Zn5SCl4 [I4_1/a] by DFT-HSE06 => calculated least direct gap 3.14 eV
Li2W5S12 [P2] by DFT-HSE06 => calculated least direct gap 2.02 eV
AlGa2InO6 [C2/m] by DFT-HSE06 => calculated least direct gap 4.21 eV
GaCsSb4 [Pnma] by DFT-HSE06 => calculated least direct gap 0.88 eV, calculated band gap with spin-orbit coupling 0.76 eV
Li2MgO2 [P42/nmc] by DFT-HSE06 => calculated least direct gap 5.83 eV
ZrHf2InRb3CsSbO12 [P3m1] by DFT-r2SCAN => calculated least direct gap 3.65 eV
Zr3Na4O8 [P4_132] by DFT-HSE06 => calculated least direct gap 6.30 eV, calculated band gap with spin-orbit coupling 6.29 eV
TaSeBr [R3m] by vdW-DF-cx => calculated least direct gap 0.62 eV
Al3ScCaO7 [P2_1] by DFT-HSE06 => calculated least direct gap 6.05 eV, density 3.16 g/cm³, energy above competing phases 85 meV/atom
copper monoiodide [Cmcm] by DFT-HSE06 => calculated least direct gap 2.94 eV, calculated band gap with spin-orbit coupling 2.75 eV; vs experiment: CuI (F-43m): band gap = 3.1 eV (approximate value), band gap = 3.0 eV (approximate)
Al2GaLiO2N2 [P-4m2] by DFT-HSE06 => calculated least direct gap 4.78 eV, calculated band gap with spin-orbit coupling 4.78 eV, density 3.81 g/cm³, energy above competing phases 46 meV/atom
lanthanum yttriate [R3c] by HSEsol => calculated least direct gap 5.98 eV, density 5.99 g/cm³, energy above competing phases 34 meV/atom
delafossite CuLaO2 [R-3m] by DFT-HSE06 => calculated least direct gap 3.94 eV
Zn(OH)F [Pnma] by DFT-HSE06 => calculated least direct gap 4.77 eV, density 4.39 g/cm³, energy above competing phases 24 meV/atom
Sn3SrF12 [P2_1] by DFT-HSE06 => calculated least direct gap 4.91 eV, calculated band gap with spin-orbit coupling 4.87 eV
Na2La2AgB3O9 [Ima2] by DFT-HSE06 => calculated least direct gap 4.31 eV
Mg3ZnO4 [I4/mmm] by DFT-HSE06 => calculated least direct gap 5.39 eV
AlP [P2/m] by DFT-HSE06 => calculated least direct gap 2.06 eV; vs experiment: AlP (zincblende, F-43m): smallest direct gap = 3.58 eV (300 K)
Lu2Ca9O12 [C2/m] by DFT-HSE06 => calculated least direct gap 5.24 eV, density 4.58 g/cm³, energy above competing phases 37 meV/atom
SnPdF6 [R-3] by DFT-HSE06 => calculated least direct gap 4.25 eV
Ga2TeSe [R3m] by HSE06+D3 => calculated least direct gap 1.11 eV, calculated band gap with spin-orbit coupling 1.03 eV, density 5.51 g/cm³, energy above competing phases 31 meV/atom; vs experiment: GaTe0.5Se0.5 (alloy, monoclinic, C2/m): band gap = 1.8 eV (nanostructure, photoluminescence)
LiHg2InS4 [Pmn21] by r2SCAN+rVV10 => calculated least direct gap 1.25 eV
Al3Ga5GeO14 [P1] by DFT-PBEsol => calculated least direct gap 3.24 eV
Pd3Se8 [P21] by DFT-r2SCAN => calculated least direct gap 1.11 eV
brownmillerite Sr2In2O5 [Ima2] by DFT-HSE06 => calculated least direct gap 2.31 eV
Dion–Jacobson layered perovskite potassium calcium niobate [P2_1/m] by DFT-HSE06 => calculated least direct gap 3.45 eV, calculated band gap with spin-orbit coupling 3.45 eV; vs experiment: optical gap = 3.5 eV (at an unstated temperature)
Ca2BeAs2 [Ibam] by DFT-HSE06 => calculated least direct gap 1.58 eV, calculated band gap with spin-orbit coupling 1.17 eV
La5YSc4Al5SiO23N [P1] by DFT-HSE06 => calculated least direct gap 4.07 eV, calculated band gap with spin-orbit coupling 4.05 eV, density 4.97 g/cm³, energy above competing phases 25 meV/atom
Bi2AsS2 [C2/m] by DFT-HSE06 => calculated least direct gap 0.63 eV
Pb2TiO6 [Pbcn] by DFT-HSE06 => calculated least direct gap 2.15 eV, calculated band gap with spin-orbit coupling 2.16 eV
Cd3SO4F4 [P-3] by HSE06+D3 => calculated least direct gap 4.45 eV, calculated band gap with spin-orbit coupling 4.40 eV, density 5.42 g/cm³, energy above competing phases 43 meV/atom
AlSc3O6 [R3] by DFT-HSE06 => calculated least direct gap 6.39 eV, density 3.98 g/cm³, energy above competing phases 72 meV/atom